Calculated properties

## InGaAl4N6 (space group Cm)
DFT (r2SCAN) results
computed bandgap energy: 2.9 eV

## Ta2NbRu3 (space group P4/mmm), -1% biaxial strain in the (001) plane
DFT (PBE) results
density of states N(E) averaged over approximately EF ± 0.2 eV: 0.794 states/eV per atom
strain energy Es: 3.695 meV atom⁻¹
avg. in-plane stress (+ = tension): -3.431 GPa

## VZrS4 (space group P-3m1), -0.5% isotropic strain within the (0001) plane
PBE+D3(BJ) results
mean atomic volume: 19 Å3/atom

## ordered GeS0.125Se0.875 (space group Pm), -1.2% isotropic strain within the (001) plane
HSE06@PBE results
computed bandgap energy: 1.0 eV

## ZrHf2Se3Te3 (space group P3m1)
LDA+SOC results
density of states N(E) averaged over approximately EF ± 0.2 eV: 0.266 states/eV per atom

## orthorhombic perovskite barium metatitanate, -2.4% isotropic strain within the (001) plane
DFT (PBEsol) results
remark: without LO-TO splitting
highest optical phonon frequency at Γ: 543 cm^-1
experiment: unstrained BaTiO3 (Amm2): highest zone-centre phonon = 532 cm⁻¹ (Raman scattering)

## antiperovskite ZnMn3C, FM spin arrangement
DFT (PBE) results
magnetization M: 1.4 Bohr magnetons per atom
experiment: ZnMn3C (perovskite, Pm-3m): saturation moment per atom = 0.6 μB

## ordered Ge0.25Si0.75 (space group P3m1), +2.4% isotropic strain within the (0001) plane
GFN1-xTB (tight binding) results
remark: without LO-TO splitting
highest optical phonon frequency at Γ: 404 cm^-1
experiment: Ge0.25Si0.75 (diamond-type random alloy, Fd-3m): highest zone-centre phonon = 502 cm⁻¹ (film, 300 K, Raman scattering)